NaC4N3 (R-3c, rhombohedral)
functional: r²SCAN
electronic permittivity: 2.66
lowest optical vibration at Γ: 91 cm⁻¹
highest vibration at Γ, with the longitudinal shift: 2283 cm⁻¹

K2TaNbO6 (R3m)
functional: r²SCAN
formation energy: -2.85 eV/atom

TiFe2NiSi3 (C2/m)
functional: r²SCAN
density: 5.77 g/cm³
cohesive energy: 4.94 eV/atom
states at Fermi level: 0.359 per eV per atom

NaMn2CuAs2 (Amm2)
functional: r²SCAN
largest atomic moment: 3.95 μB
magnetisation: 0.00 T
lead of parallel spins over the best other order: -422 meV per magnetic atom

KCuAu2S2 (P2/c, monoclinic)
functional: r²SCAN
volume: 25.4 Å³/atom

Na4CaMo2S6 (C2/m, monoclinic)
functional: r²SCAN
computed band gap: 1.03 eV

Mn6OsIr6 (I4mm, tetragonal)
functional: r²SCAN
density: 15.67 g/cm³
energy above competing phases: 42 meV/atom
cohesive energy: 5.80 eV/atom
states at Fermi level: 0.56 per eV per atom

Ba2Pd (P-3m1, trigonal)
functional: r2SCAN+rVV10
net magnetic moment: 0.00 μB/atom

AgCrP2S6 (P2/c, monoclinic)
functional: GGA-PBE
volume: 23.9 Å³/atom
lab value: volume 20.25 Å³/atom (293 K, diffraction)

CoSnF7 (Cmcm, orthorhombic)
functional: r²SCAN
density: 4.28 g/cm³
energy above competing phases: 1 meV/atom
cohesive energy: 3.99 eV/atom

Zr2FeH5 (I4/m, tetragonal)
functional: r²SCAN
largest atomic moment: 2.17 μB
magnetisation: 0.00 T
size of the spin polarisation at Fermi level: 0.0 %
lead of parallel spins over the best other order: -9 meV per magnetic atom

MnRuRhSb (F-43m)
functional: r²SCAN
density: 10.41 g/cm³
cohesive energy: 4.75 eV/atom
states at Fermi level: 0.36 per eV per atom